Calculated properties

Task: estimate the HSE06 hybrid DFT result for tin(II) selenide [P3m1, No. 156] (+2.4% equibiaxial strain in (0001), other strain components zero).
Answer: calculated energy gap 0.57 eV
As measured, unstrained SnSe (orthorhombic distorted rock salt) has a band gap of 0.9 eV (300 K, indirect).

Q: What does r2SCAN meta-GGA give for GeAlGaO4 [Cc, No. 9]?
A: The calculated energy gap is 4.31 eV.

Q: What does HSE06 hybrid DFT give for Hg2Zn3STe4 [R3m, No. 160]?
A: The calculated energy gap is 0.48 eV.

Task: estimate the BEEF-vdW result for TiNi4Ga [Cmmm, No. 65].
Answer: calculated energy gap 0.00 eV

Task: estimate the DFT (PBEsol) result for ordered NaCl0.5Br0.5 [P4/mmm, No. 123].
Answer: calculated energy gap 4.47 eV

Task: estimate the vdW-DF-cx result for Y2ZnIn [Amm2, No. 38].
Answer: calculated energy gap 0.00 eV

Q: What does HSE06 hybrid DFT give for In2PbI6 [R3, No. 146]?
A: The calculated energy gap is 1.58 eV.

Q: What does B1WC give for cristobalite-type aluminum orthophosphate [I-4, No. 82] (-2% biaxial strain parallel to (001))?
A: The calculated energy gap is 7.60 eV.
Experimentally, unstrained AlPO4 (phase not stated) has an optical gap of 8.1 eV.

Task: estimate the WC result for copper zinc tin sulphide [I-4, No. 82] (remark: doubtful: the gap is so narrow that the bands may be crossed or inverted).
Answer: calculated energy gap 0.11 eV

Task: estimate the HSE06 hybrid DFT result for Ruddlesden-Popper distrontium titanate [I4/mmm, No. 139] (applied [100]–[001] shear of +3%).
Answer: calculated energy gap 3.51 eV
In experiments on unstrained Sr2TiO4 (I4/mmm), the band gap is 3.52 eV (powder, 295 K, diffuse reflectance).

Task: estimate the HSE06 hybrid DFT result for BaZn4La [F-43m, No. 216].
Answer: calculated energy gap 0.00 eV

Task: estimate the DFT (PBEsol) result for Si2CGe [I-42d] (-0.75% biaxial strain in the (001) plane).
Answer: calculated energy gap 0.46 eV

Q: What does HSE06 hybrid DFT give for GaAl4P4As [R3m] (on the lattice of GaAl4P4Sb)?
A: The calculated energy gap is 2.15 eV.

Q: What does HSE06 hybrid DFT give for 4H-ZnS [P63mc] (at 5 GPa)?
A: The calculated energy gap is 3.62 eV.
In experiments on ZnS (4H, P63mc) at ambient pressure, the band gap is 3.85 eV.

Task: estimate the HSE06 hybrid DFT result for TaW2Ru [Pm, No. 6].
Answer: calculated energy gap 0.00 eV

Q: What does TASK give for InGa3NP2As [Pmm2, No. 25] (+3% biaxial strain parallel to (001))?
A: The calculated energy gap is 0.84 eV.